| Crystal | Symmetry | Case | Theory | Remark | V/N [Å³ per atom] | experimental value |
|---|---|---|---|---|---|---|
| Cd3Hg3S4Se2 | #1 | (1,1) superlattice | r2SCAN+rVV10 | - | 26.5 | - |
| CuIrAl4 | #59 | (2,2) superlattice | PET-OMAD-S (machine-learned potential) | - | 16.3 | - |
| RuNi | #129 | - | GGA-PBEsol | - | 12.0 | - |
| Au2InSn | P-6m2 | 3 + 3 superlattice | r²SCAN | - | 22.6 | - |
| NiMoAs2 | #194 | - | GGA-PBEsol | - | 14.9 | - |
| Zn2SeS | #129 | (2,2) superlattice | PET-OMAD-S (machine-learned potential) | - | 17.1 | - |
| W3Pb | #223 | - | r²SCAN | - | 17.3 | - |
| YSiGe | P6/mmm | 2 + 2 superlattice | PET-OMAD-S (machine-learned potential) | - | 19.8 | - |
| PTeS2 | #1 | - | GGA-PBEsol | - | 29.1 | - |
| rock salt lead selenide | - | - | r²SCAN | - | 29.5 | volume = 28.67 Å³/atom (298 K, diffraction) |
| Pt2Rh2CuAl3 | #47 | (3,3) superlattice | MACE-MPA-0 (machine-learned potential) | - | 13.9 | - |
| SrCaVO3 | #10 | (1,1) superlattice | HSE | not the ground state | 13.3 | - |
| C15 NbCr2 | Fd-3m | - | SevenNet-l3i5 (machine-learned potential) | - | 14.0 | volume = 14.13 Å³/atom (diffraction) |
| Cu4Ge2TeSSe4 | #8 | (2,2) superlattice | r²SCAN | - | 21.8 | - |
| BaSr3In4P4 | #107 | - | HISS | - | 30.2 | - |
| Ba2MgCu3Sb2P2 | #6 | (2,2) superlattice | r²SCAN | doubtful: this method may have relaxed the cell to another structure than the given one | 22.5 | - |
| WNiRh | #38 | (1,1) superlattice | r²SCAN | - | 13.4 | - |
| ZrHfCrSe | #38 | (1,1) superlattice | HSE | doubtful: a missing or small moment may come from starting with too little spin, or none | 17.6 | - |
| Hf2OsIn3 | #194 | - | HSE | - | 19.8 | - |
| BaSrTi2O6 (BST50) | #25 | (1,1) superlattice | rigid-ion Morse (force field) | doubtful | 12.4 | - |
| TaNbS4 | P-6m2 | 1 + 1 superlattice | HSE06+D3(BJ) | - | 17.9 | - |
| Ti2Fe3Pt3 | Pmmm | - | MACE-MPA-0 (machine-learned potential) | - | 14.0 | - |
| CaCoAuSi2 | I-4m2 | - | HSE | doubtful | 17.5 | - |
| TiO (titanium monoxide) | #189 | - | SevenNet-l3i5 (machine-learned potential) | - | 10.5 | TiO (Fm-3m): volume = 9.11 Å³/atom (diffraction) |
| CuBSeS | #24 | (1,1) superlattice | r²SCAN | - | 15.4 | - |
| NiPdAl | #125 | (2,2) superlattice | GGA-PBEsol | - | 13.3 | - |
| Ca3Zn | #123 | - | SevenNet-l3i5 (machine-learned potential) | - | 33.3 | - |
| K4Ge4As2SbP | #8 | - | GGA-PBEsol | - | 27.4 | - |
| Cu2Al3 | P-3m1 | - | r²SCAN | - | 14.5 | - |
| B2AsP | #115 | (2,2) superlattice | HSE | - | 12.5 | - |
| Hf4Zr3Ti3Rh2 | R-3m | 1 + 1 superlattice | GGA-PBEsol | - | 18.9 | - |
| LaCuHgAu | #38 | (1,1) superlattice | r²SCAN | - | 22.7 | - |